First-principles data

We ran HSE06 on TlBi3O4Cl2 [Amm2] and found that its theoretical direct gap E_g^dir is 2.78 eV, its theoretical band gap including spin-orbit coupling is 2.12 eV and its theoretical direct band gap with SOC is 2.50 eV. When RaMg2Bi2 [P-3m1] is calculated with r2SCAN+rVV10, the theoretical direct gap E_g^dir is 0.83 eV and the theoretical band gap including spin-orbit coupling is 0.27 eV. When Na2Ca3PuO6 [C2/m] is calculated with HSE06, the theoretical direct gap E_g^dir is 3.57 eV. We ran HSE06 on C12H12Br6N6Re [P-1] and found that its theoretical direct gap E_g^dir is 2.98 eV. We ran GW (G0W0@r2SCAN) on BaAu2F8 [I-4] and found that its theoretical direct gap E_g^dir is 6.78 eV, its spectral weight of the quasiparticle peak at the VBM is 0.79, its quasiparticle renormalization factor Z at the CBM is 0.81, its theoretical band gap including spin-orbit coupling is 6.57 eV and its theoretical direct band gap with SOC is 6.57 eV. When silica (SiO2) [P6322] is calculated with HSE06, the theoretical direct gap E_g^dir is 7.36 eV and the theoretical band gap including spin-orbit coupling is 7.32 eV. Experimentally, SiO2 (P42/mnm) has an optical gap of 8.75 eV (single crystal, 290 K, optical absorption threshold). Experimentally, SiO2 (phase not stated) has a band gap of 9.0 eV (300 K). We ran HSE06 on Sr2PuO5 [C2/c] and found that its theoretical direct gap E_g^dir is 2.78 eV. We ran HSE06 on RbNa2Tl3Cl6 [C2/m] and found that its theoretical direct gap E_g^dir is 4.41 eV, its theoretical band gap including spin-orbit coupling is 4.00 eV and its theoretical direct band gap with SOC is 4.20 eV. When Ba2OF2 [Ibam] is calculated with HSE06, the theoretical direct gap E_g^dir is 4.83 eV and the theoretical band gap including spin-orbit coupling is 4.83 eV. We ran r2SCAN+rVV10 on LiTl3Th2Te6 [C2/m] and found that its theoretical direct gap E_g^dir is 1.58 eV and its theoretical band gap including spin-orbit coupling is 1.20 eV. When C14H13IN2O3 [P-1] is calculated with HSE06, the theoretical direct gap E_g^dir is 3.12 eV, the theoretical band gap including spin-orbit coupling is 3.10 eV and the theoretical direct band gap with SOC is 3.12 eV. We ran HSE06 on SrCa2SnS4 [P2/m] and found that its theoretical direct gap E_g^dir is 2.69 eV, its theoretical band gap including spin-orbit coupling is 2.52 eV and its theoretical direct band gap with SOC is 2.66 eV. We ran r2SCAN on PbAuO2 [P-1] and found that its theoretical direct gap E_g^dir is 1.16 eV and its theoretical band gap including spin-orbit coupling is 0.56 eV. We ran HSE06 on Ba3Ru2OsO9 [R-3m] and found that its theoretical direct gap E_g^dir is 0.75 eV. We ran r2SCAN+rVV10 on Cs2SiBr6 [Fm-3m] and found that its theoretical direct gap E_g^dir is 1.98 eV. We ran HSE06 on TlIF4 [C2/c] and found that its theoretical direct gap E_g^dir is 4.36 eV, its theoretical band gap including spin-orbit coupling is 4.19 eV and its theoretical direct band gap with SOC is 4.29 eV.